DFT results

Within vdW-DF-cx, FeCo2Ni (P4/mmm) is found to have a DOS near EF (about ±0.2 eV) of 1.155 states/eV per atom, an average Fermi velocity of 2.802 10⁵ m/s, a spin polarization around the Fermi energy of -63.02 % and a max. atomic spin moment ms of 2.361 μ_B.
Within LDA, the (11-20) surface of HfBaO₂ (R3m, no. 160) (slab thickness = 3.7 Å) (remark: doubtful) is found to have a DOS near EF (about ±0.2 eV) of 0.448 states/eV per atom.
L12 FePd₃ was studied in PBEsol, where its DOS near EF (about ±0.2 eV) equals 0.901 states/eV per atom, its average Fermi velocity equals 3.002 10⁵ m/s, its spin polarization around the Fermi energy equals -45.74 % and its max. atomic spin moment ms equals 3.209 μ_B. Experiment gives it an ordered moment of 2.73 μB (ordered AuCu3 type, for Fe).
The (0001) surface of hexagonal close-packed Ag (slab thickness = 16.4 Å) was studied in PBE+D3(BJ), where its DOS near EF (about ±0.2 eV) equals 0.297 states/eV per atom.
Within WC, fcc Pd is found to have a DOS near EF (about ±0.2 eV) of 2.114 states/eV per atom and an average Fermi velocity of 2.976 10⁵ m/s.
Within PBEsol, Ti2SiGe3 (C2) is found to have a DOS near EF (about ±0.2 eV) of 0.361 states/eV per atom.
Within WC, the (111) surface of fluorite-type NiSi₂ (slab thickness = 15.7 Å) is found to have a DOS near EF (about ±0.2 eV) of 0.334 states/eV per atom.
Within LDA, the (001) surface of RuPd2NiGe2 (P-4m2) (6.5 Å film) is found to have a DOS near EF (about ±0.2 eV) of 1.207 states/eV per atom.
B2 CoTi (Pm-3m) was studied in PBE, where its DOS near EF (about ±0.2 eV) equals 0.903 states/eV per atom, its average Fermi velocity equals 3.387 10⁵ m/s, its spin polarization around the Fermi energy equals 40.24 % and its max. atomic spin moment ms equals 0.966 μ_B.
A slab model of the (110) surface of CdMg (approximately 8 Å thick, with Sc on the outermost Cd sites) was studied in PBEsol, where its DOS near EF (about ±0.2 eV) equals 0.751 states/eV per atom.
Within PBE, the (110) surface of B2 CoFe (Pm-3m) (10.0 Å film) is found to have a DOS near EF (about ±0.2 eV) of 0.659 states/eV per atom, a spin polarization around the Fermi energy of -46.07 % and a max. atomic spin moment ms of 2.879 μ_B.
Within r²SCAN+D4, the (110) surface of fluorite-type LaH₂ (slab thickness = 9.9 Å) is found to have a DOS near EF (about ±0.2 eV) of 0.292 states/eV per atom.
Within PBE, Sn₂GaY₂As (Amm2, no. 38) is found to have a DOS near EF (about ±0.2 eV) of 0.419 states/eV per atom.
A slab model of the (110) surface of Cu (slab thickness of about 8 Å) was studied in LDA (remark: doubtful), where its DOS near EF (about ±0.2 eV) equals 0.387 states/eV per atom.
Within PBE, the (010) surface of PdPtSi₂ (P2₁/m, no. 11) (slab thickness = 7.2 Å) is found to have a DOS near EF (about ±0.2 eV) of 0.366 states/eV per atom.
A 2D sheet of TaSe₂ (P6₃/mmc, no. 194) (number of layers: 1) was studied in PBE+D3(BJ), where its DOS near EF (about ±0.2 eV) equals 0.805 states/eV per atom.
Within PBE, the (001) surface of rock-salt ScP (Fm-3m) (10.6 Å film) is found to have a DOS near EF (about ±0.2 eV) of 0.134 states/eV per atom.
Within WC, the (001) surface of beta-MoB (Cmcm) (9.2 Å film) is found to have a DOS near EF (about ±0.2 eV) of 0.657 states/eV per atom.
Within PBE, a 2D sheet of CdI2-type PtSe₂ (number of layers: 5) is found to have a DOS near EF (about ±0.2 eV) of 0.201 states/eV per atom.
The (100) surface of tetragonal Ni₂BaAs₂ (slab thickness = 8.2 Å) was studied in WC, where its DOS near EF (about ±0.2 eV) equals 0.851 states/eV per atom.
Within PBE, a slab model of the (111) surface of InAg₃ (approximately 10 Å thick, with Li on the outermost Ag sites) is found to have a DOS near EF (about ±0.2 eV) of 0.585 states/eV per atom.
The (010) surface of Ru2PtNi (Cm) (8.0 Å film) was studied in PBEsol, where its DOS near EF (about ±0.2 eV) equals 1.528 states/eV per atom.
The (11-20) surface of MoN (P6₃/mmc, no. 194) (slab thickness = 4.2 Å) was studied in PBEsol (remark: doubtful), where its DOS near EF (about ±0.2 eV) equals 0.464 states/eV per atom.
The (0001) surface of hcp Lu (slab thickness = 10.9 Å) was studied in PBE, where its DOS near EF (about ±0.2 eV) equals 2.338 states/eV per atom.
The (010) surface of WCa₂N₂ (C2/m, no. 12) (slab thickness = 7.8 Å) was studied in PBE, where its DOS near EF (about ±0.2 eV) equals 0.444 states/eV per atom.
Within PBEsol, NiLiO₂ (C2/m, no. 12) is found to have a DOS near EF (about ±0.2 eV) of 0.361 states/eV per atom, an average Fermi velocity of 1.542 10⁵ m/s, a spin polarization around the Fermi energy of 99.11 % and a max. atomic spin moment ms of 0.709 μ_B.
Within r²SCAN, TaNbC2 (P-6m2) is found to have a DOS near EF (about ±0.2 eV) of 0.393 states/eV per atom and an average Fermi velocity of 6.711 10⁵ m/s.
Within PBEsol, the (110) surface of Ra (Im-3m) (17.9 Å film) is found to have a DOS near EF (about ±0.2 eV) of 1.042 states/eV per atom.
The (010) surface of Sr2CuO3 (Immm) (3.9 Å film) was studied in PBEsol, where its DOS near EF (about ±0.2 eV) equals 0.665 states/eV per atom.
A slab model of the (100) surface of Pd₃Pt₂ (slab thickness ca. 8 Å, Miller indices {211} referred to the underlying cubic lattice) was studied in PBE, where its DOS near EF (about ±0.2 eV) equals 2.022 states/eV per atom.
Within PBE, VW2Ge2Si4 (Fmmm) is found to have a DOS near EF (about ±0.2 eV) of 0.349 states/eV per atom, a G_VRH of 150.0 GPa, an E_VRH of 356.2 GPa, a Poisson's ratio from the Hill-averaged bulk and shear moduli of 0.187, a polycrystalline longitudinal sound velocity of 6.621 km/s and a polycrystalline transverse sound velocity of 4.107 km/s.
Within r²SCAN, the (100) surface of TaWO₄ (P-42₁m, no. 113) (slab thickness = 5.0 Å) is found to have a DOS near EF (about ±0.2 eV) of 0.389 states/eV per atom.